Simulation summary

ωB97X predicts that CaAl2Te4 (space group P4/nbm) (+1% biaxial strain in the (001) plane, other dimensions held) has a theoretical min. direct gap of 6.194 eV. QSGW gives hexagonal lithium strontium arsenide LiSrAs (space group P-6m2) a theoretical min. direct gap of 2.005 eV. HSE12 gives wurtzite aluminum nitride a theoretical min. direct gap of 6.052 eV. Measurements on it find a band gap of 6.2 eV (2H, direct). DD-RSH-CAM gives tetragonal sodium cesium niobium oxide Na2CsNbO4 (space group I-42m) (lattice fixed to that of Na2TlNbO4) a theoretical min. direct gap of 7.699 eV. B3LYP predicts that BaLa2ZnSe5 (space group I4/mcm) (on the lattice of BaLa2ZnS5) has a theoretical min. direct gap of 1.984 eV. HSE gives orthorhombic hafnium tin oxide HfSnO4 (space group Cmmm) (-4.5% biaxial (001) strain at constant perpendicular cell length) a theoretical min. direct gap of 4.841 eV. HSE predicts that orthorhombic Cu2SiS3 (space group Cmc21) (-3% biaxial (001) strain at constant perpendicular cell length) has a theoretical min. direct gap of 2.611 eV, an elastic strain energy of 19.70 meV/atom and an average in-plane stress (σxx + σyy)/2 (tensile > 0) of -6.312 GPa. As measured, unstrained Cu2SiS3 (Cc) has a band gap of 2.56 eV (powder). HISS predicts that cubic ordered MgTe0.25Se0.75 (space group Pm-3m) has a theoretical min. direct gap of 2.438 eV. r²SCAN gives wurtzite Si0.5Ge0.5 (ε_biax = +2.4% in the (0001) plane) a theoretical min. direct gap of 0.347 eV. GGA-PBEsol predicts that tetragonal ordered AlP0.2Sb0.8 (space group I-4) has a theoretical min. direct gap of 1.472 eV. HSE gives orthorhombic HfSi2C3 (space group Pmm2) a theoretical min. direct gap of 1.952 eV. TPSSh predicts that orthorhombic sulfur dioxide (SO2) (space group P212121) (+4.5% shear deformation between [001] and [010]) has a theoretical min. direct gap of 4.249 eV. PBEsol0 predicts that tetragonal ordered BeS0.5Se0.5 (space group P-4m2) (ε_biax = +1% in the (100) plane) has a theoretical min. direct gap of 4.210 eV. HISS predicts that orthorhombic potassium lithium tin telluride K2Li2SnTe4 (space group Fmm2) has a theoretical min. direct gap of 2.232 eV. HSE predicts that monoclinic Zn2SnSeS3 (space group Cm) has a theoretical min. direct gap of 2.599 eV. r²SCAN gives Ag2ZnSnTe4 (space group I-4) (+0.75% biaxial strain in the (001) plane) a theoretical min. direct gap of 0.405 eV. LDA gives monoclinic Rb2TeBr4I2 (space group C2/m) (lattice fixed to that of K2TeBr4I2) a theoretical min. direct gap of 1.883 eV. HISS predicts that orthorhombic ordered K0.5Li0.5CuBr2 (space group I222) (uniaxial [010] strain of -0.5%) has a theoretical min. direct gap of 5.130 eV. DD-RSH-CAM predicts that rhombohedral gallium oxide (Ga2O3) (space group R3m) has a theoretical min. direct gap of 4.957 eV. When Ga2O3 (β, C2/m) is measured, the smallest direct gap is 4.9 eV (ARPES). HSE predicts that SnS (space group Cmc21) (-3% biaxial strain in the (001) plane) has a theoretical min. direct gap of 1.669 eV. In experiments on unstrained SnS (orthorhombic, Pnma), the smallest direct gap is 1.3 eV (approximate). evGW@r²SCAN gives MgAg2GeTe4 (space group I-42m) a theoretical min. direct gap of 1.042 eV. QSGW predicts that delafossite AgInO2 (space group R-3m) (+2.4% uniaxial strain along [1-100]) has a theoretical min. direct gap of 3.376 eV. In the lab, unstrained AgInO2 (3-layer polytype, R-3m) shows a smallest direct gap of 3.0 eV (powder, diffuse reflectance). GGA-PBEsol gives orthorhombic calcium peroxide (CaO2) (space group Pna21) (ε_biax = -1% in the (001) plane) a theoretical min. direct gap of 3.623 eV. SCAN gives InAl2N3 (space group Cmc21) a theoretical min. direct gap of 2.731 eV. GW (G₀W₀@PBEsol) gives YAuSe2 (space group C2/m) a theoretical min. direct gap of 3.281 eV. HSE predicts that orthorhombic BeZn4SeTe4 (space group Imm2) (ε_biax = +1% in the (100) plane) has a theoretical min. direct gap of 2.276 eV. DD-r²SCANH predicts that rhombohedral Ga3BP4 (space group R3m) has a theoretical min. direct gap of 1.574 eV. DD-RSH-CAM+SOC predicts that monoclinic lithium calcium bromide Li2CaBr4 (space group C2/m) has a theoretical min. direct gap of 7.583 eV. HSE gives Ac2SH4 (space group R-3m) a theoretical min. direct gap of 3.542 eV and an orientationally averaged effective hole mass (harmonic average) of 0.399 m_0. DSH predicts that trigonal strontium calcium oxide SrCa2O3 (space group P-3m1) (pressure: 3 GPa) has a theoretical min. direct gap of 6.973 eV. SCAN+rVV10 gives CuInTe2 (space group I-42d) (-1% uniaxial strain along [100]) a theoretical min. direct gap of 0.234 eV. As measured, unstrained CuInTe2 (I-42d) has a band gap of 1.0 eV. r²SCAN gives orthorhombic ordered In0.6Ga0.2Al0.2Sb (space group Imm2) a theoretical min. direct gap of 0.340 eV.